Calculated properties

According to PBEsol, GaInN2 in P3m1 (remark: doubtful) has a calculated largest spacing between adjacent energy levels near the Fermi level of 0.312 eV. In the lab, In0.5Ga0.5N (alloy, wurtzite, P63mc) shows a band gap of 1.75 eV (film, 295 K, optical absorption).